Calculated properties

GeK2O4Zn [I-4] / r2SCAN / enthalpy of formation -1.88 eV/atom
cation-first MgZn3Se4/Ga3InAs4 interface with Ga3InAs4 under +0.32% strain / HSE06 with PBE spin-orbit shift and PBE potential alignment (remark: positive if it keeps its carrier in the second material) / VBO 1.53 eV / ΔECB 0.129 eV
Cu2F6Ti [P-31m] / r2SCAN+rVV10 / enthalpy of formation -2.56 eV/atom
(100) AuBaGe3 surface [I4mm] / r2SCAN+rVV10 / surface energy γ 0.87 J/m²
AuN2Zr3 [P4/nmm] / r2SCAN / enthalpy of formation -1.46 eV/atom
diamond (111) surface with a mixed 1:1:1 H/NH2/OLi termination / PBEsol / grafting reaction energy 0.475 eV per site
Si: silicon with 1 B added and 3 Si removed, structure 01b5e6 / our DFT code (PBEsol) / energy relative to the starting structure -2.19 eV
HfO2: polar orthorhombic HfO2 with 1 F, 1 Si and 1 H added, and 1 Hf removed, in charge state +2, structure f274c6 / our DFT code (PBEsol) / energy relative to the starting structure -0.50 eV
neutral charge state of OV in 3C-SiC / VASP (PBE, k-mesh) / Δμz -1.16 D
CaCl6Mg2 [R-3] / r2SCAN / r2SCAN electronic dielectric constant 2.74
Be2N2Zn [P-3m1] / HSE06 / computed min. direct gap 5.11 eV / theoretical density 4.85 g cm⁻³ / ΔE vs. competing phases 102 meV/atom
Cu4HfTe4 [P-43m] / r2SCAN+rVV10 / magnetization M 0.00 μB per atom
(001) Au4CsCu4 surface [P4/mmm], alternative termination / PBE / surface energy γ 0.46 J/m²
700 °C-grown Ge with 10^15.4/cm³ Ga doping / VASP (PBEsol with hybrid band edges) / log₁₀ of the hole density in cm⁻³ 15.40 / dopant supersaturation -1.53 eV
Ge in Al38Ga9B1N48 at −2% strain / VASP (PBEsol, Makov-Payne) / depth of the transition level between the +1 and −1 charge states -0.00838 eV / effective correlation energy U 0.125 eV / optical ionization energy 1.15 eV
(101) CuMgZn surface [Imma] / RPBE / DFT (RPBE) adsorption energy for H* -0.04 eV / RPBE Ead(CO) -0.51 eV / RPBE adsorption energy of H relative to that of CO 0.47 eV
BrSeW [F-43m] / r2SCAN+rVV10 / V/N 21.9 Å^3/atom
Ge: germanium with 2 O added and 1 Ge removed, in charge state −2, structure 1ddaf1 / our DFT code (PBEsol) / energy relative to the starting structure -0.01 eV
H6Ra2Ru [P-3m1] / r2SCAN+rVV10 / magnetization M 0.00 μB per atom
defect chalcopyrite cadmium gallium sulfide, neutral V_Cd / r2SCAN+rVV10 / vacancy-induced change in total magnetic moment 0.00 μB
crystal of GaAs grown at anion share 0.5 and a temperature of 600 °C, with beryllium doping of 10^20.35 per cm³ / VASP (PBEsol with hybrid band edges) (remark: in holes, at the solubility limit) / log10 of the doping limit in cm⁻³ 19.54
CN/3C-SiC(111) (Si face, ε = −1.03%) / VASP (PBE) / grafting reaction energy 0.467 eV per site / depth of the valence band maximum below the vacuum level 10.5 eV / electron affinity (EA) 9.21 eV
GeLaRu [P4/nmm] / r2SCAN / enthalpy of formation -0.75 eV/atom
AsTiZr [I4/mmm] / r2SCAN / theoretical density 6.69 g cm⁻³ / ΔE vs. competing phases -85 meV/atom / crystal binding energy relative to isolated atoms 5.51 eV/atom / density of states at the Fermi level 0.47 per eV per atom
Th3N3Te2 [I4/mmm] / r2SCAN+rVV10 / enthalpy of formation -1.96 eV/atom
Pt3Si [C2/m] / r2SCAN / theoretical density 17.10 g cm⁻³ / crystal binding energy relative to isolated atoms 5.96 eV/atom / density of states at the Fermi level 0.16 per eV per atom; vs observed: density 17.56 g/cm³ (α, low-temperature, GePt3 type)
niobium diantimonide [C2/m] / r2SCAN / computed band gap Eg 0.00 eV
Co2GaY2 [Immm] / r2SCAN / theoretical density 6.44 g cm⁻³ / ΔE vs. competing phases 70 meV/atom / crystal binding energy relative to isolated atoms 4.43 eV/atom / density of states at the Fermi level 0.35 per eV per atom
cuprous iodide [P4_2/mnm] / r2SCAN+rVV10 / V/N 27.1 Å^3/atom; vs observed: CuI (F-43m): volume 27.74 Å³/atom (diffraction)
AsCsNi [Pnma] / r2SCAN / enthalpy of formation -0.45 eV/atom
MgMo6S8 [R-3] / r2SCAN / magnetization M 0.00 μB per atom
KCaBi [Pnma] / HSE06 / computed band gap Eg 1.42 eV